r²SCAN run on In4C (P21/m) finished: mean atomic volume = 23 Å³/atom
r2SCAN+rVV10 run on TiSn2As4 (P3m1) finished: mean atomic volume = 22 Å³/atom
r²SCAN run on RuLu2B6 (#55) finished: mean atomic volume = 10 Å³/atom
r2SCAN+rVV10 run on MoSbS4 (#1) finished: mean atomic volume = 23 Å³/atom
r²SCAN run on TaTi2N2 (#12) finished: mean atomic volume = 11 Å³/atom
r²SCAN run on NbO2 (niobium dioxide) (#62) finished: mean atomic volume = 13 Å³/atom [measured: NbO2 (I41/a): volume 11.68 Å³/atom (diffraction)]
r²SCAN run on TaNb4Ni4P4 (I4/m) finished: mean atomic volume = 13 Å³/atom
r2SCAN+rVV10 run on Sc2SiTe5 (#162) finished: mean atomic volume = 30 Å³/atom
r2SCAN+rVV10 run on Sb2SiTe5 (#166) finished: mean atomic volume = 30 Å³/atom
r²SCAN run on SnMn6Nb2Ti4 (#166) finished: mean atomic volume = 16 Å³/atom
r2SCAN+rVV10 run on La2ZnRhSe6 (P1) finished: mean atomic volume = 24 Å³/atom
r²SCAN run on BeYBO4 (#82) finished: mean atomic volume = 10 Å³/atom
r2SCAN+rVV10 run on WNiCu2S5 (#11) finished: mean atomic volume = 16 Å³/atom
r2SCAN+rVV10 run on Ag2ZnPtS4 (P1) finished: mean atomic volume = 19 Å³/atom
r2SCAN+rVV10 run on Sn3PtO5 (#6) finished: mean atomic volume = 13 Å³/atom
r2SCAN+rVV10 run on FeCoZnCuS4 (#82) finished: mean atomic volume = 18 Å³/atom
r2SCAN+U run on ZrNi3O5 (#8) finished: mean atomic volume = 11 Å³/atom
r²SCAN run on ZnSr5P4 (#59), ISPIN = 1 finished: mean atomic volume = 28 Å³/atom
r2SCAN+rVV10 run on ZrPb3O5 (#2), ISPIN = 1 finished: mean atomic volume = 17 Å³/atom
r²SCAN run on Cu2Mg2O3 (Pm) finished: mean atomic volume = 10 Å³/atom
r²SCAN run on HfCa3O5 (#194) finished: mean atomic volume = 15 Å³/atom
r2SCAN+rVV10 run on TiMgLuH7 (#156) finished: mean atomic volume = 8 Å³/atom
r²SCAN run on ScNb2N3 (C2/m), no spin finished: mean atomic volume = 12 Å³/atom
r2SCAN+rVV10 run on α-antimony(III) telluride, ISPIN = 1 finished: mean atomic volume = 33 Å³/atom [measured: Sb2Te3 (R-3m): volume 31.24 Å³/atom (diffraction)]
r2SCAN+U run on Sr2MnCO3F5 (#14) finished: mean atomic volume = 13 Å³/atom
r²SCAN run on Al3Pd2La (#191) finished: mean atomic volume = 19 Å³/atom [measured: volume 18.51 Å³/atom (diffraction)]
r2SCAN+U run on NbTiF6 (#2) finished: mean atomic volume = 16 Å³/atom
r2SCAN+U run on MnPO4 (manganic phosphate) (#15) finished: mean atomic volume = 11 Å³/atom
r²SCAN run on MnAs2O6 (#162) finished: mean atomic volume = 10 Å³/atom
r²SCAN run on GaMn4Y2Ge3 (#38) finished: mean atomic volume = 18 Å³/atom
HSE06+D3 run on MgZn4Te4Se (R3m) finished: mean atomic volume = 27 Å³/atom
r²SCAN run on NbAl3O6 (#2) finished: mean atomic volume = 9 Å³/atom